When hexagonal Ca2 Mg1 Rh3 (space group P63/mmc, hexagonal) is calculated with DFT-PBEsol, the bulk modulus is 100 GPa.

When rhombohedral Ga1 Y4 Zn3 (space group R-3m, rhombohedral) is calculated with SevenNet-0 (machine-learned potential), the bulk modulus is 63 GPa.

When tetragonal Ru5 Sn7 (space group I4mm, tetragonal) is calculated with DFT-PBEsol, the bulk modulus is 146 GPa.

When monoclinic N2 S2 Sr5 (space group C2/m, monoclinic) is calculated with PET-OMAD-S (machine-learned potential), the bulk modulus is 50 GPa.

When In6Ga6As11P (space group Amm2) is calculated with DFT-r2SCAN, the bulk modulus is 60 GPa.

When orthorhombic Rb2 Se2 Te1 (space group Cmc21, orthorhombic) is calculated with DFT-PBEsol, the bulk modulus is 19 GPa.

When hexagonal Mo1 N3 Ta2 (space group P-6m2, hexagonal) is calculated with PET-OMat-S (machine-learned potential), the bulk modulus is 348 GPa.

When monoclinic Fe3 Ni2 Pd3 Pt1 (space group Cm, monoclinic) is calculated with EAM (force field), the bulk modulus is 162 GPa.

When trigonal Au1 Ni1 Pd1 Sn2 (space group P3m1, trigonal) is calculated with MACE-MPA-0 (machine-learned potential), the bulk modulus is 105 GPa.

When orthorhombic Pt1 Rh2 V1 (space group Ama2, orthorhombic) is calculated with PET-OMat-S (machine-learned potential), the bulk modulus is 241 GPa.

We ran MACE-MPA-0 (machine-learned potential) on monoclinic Ag1 Pd1 S4 (space group P2/c, monoclinic) (remark: doubtful: it relaxed to a cell whose proportions differ from the given one's by over 8%) and found that its bulk modulus is 36 GPa.

When orthorhombic Ca2 Ni1 Pd1 Sr6 (space group Amm2, orthorhombic) is calculated with DFT-HSE06, the bulk modulus is 16 GPa.

When La2CeIn2 (space group Immm) is calculated with PET-OMat-S (machine-learned potential) (remark: doubtful: it relaxed to a cell whose proportions differ from the given one's by over 8%), the bulk modulus is 37 GPa.

We ran DFT-r2SCAN on AlB2-type TaB2 (space group P6/mmm, hexagonal) and found that its bulk modulus is 316 GPa. In the lab, TaB2 (P6/mmm) shows a bulk modulus of 336.3 GPa (AlB2-type hexagonal, powder, equation of state from high-pressure X-ray diffraction).

We ran DFT-PBEsol on tetragonal In5 Sc4 Ti1 (space group P4/mmm, tetragonal) and found that its bulk modulus is 80 GPa.

When monoclinic Mo2 N3 (space group Cm, monoclinic) is calculated with MACE-MPA-0 (machine-learned potential), the bulk modulus is 184 GPa.

When triclinic Ga2 Mg5 Rh4 (space group P-1, triclinic) is calculated with PET-OMat-S (machine-learned potential), the bulk modulus is 98 GPa.

When tetragonal Mn5 Nb4 Zr1 (space group P4/mmm, tetragonal) is calculated with MACE-MPA-0 (machine-learned potential), the bulk modulus is 203 GPa.

When half-Heusler TiCoAs is calculated with DFT-PBEsol, the bulk modulus is 181 GPa.

We ran PET-MAD-S 1.6 (machine-learned potential) on monoclinic Ba2 P2 Sn1 (space group P21/c, monoclinic) and found that its bulk modulus is 36 GPa.

We ran DFT-PBEsol on Sr3Al2O6 (space group I4/mmm) and found that its bulk modulus is 131 GPa.

When HfTa (space group Pm-3m) is calculated with DFT-PBEsol, the bulk modulus is 148 GPa.

We ran MACE-MPA-0 (machine-learned potential) on monoclinic Al1 As1 In4 P3 Sb1 (space group Cm, monoclinic) and found that its bulk modulus is 62 GPa.

When trigonal Al3 Co1 (space group P-3m1, trigonal) is calculated with DFT-PBEsol, the bulk modulus is 112 GPa.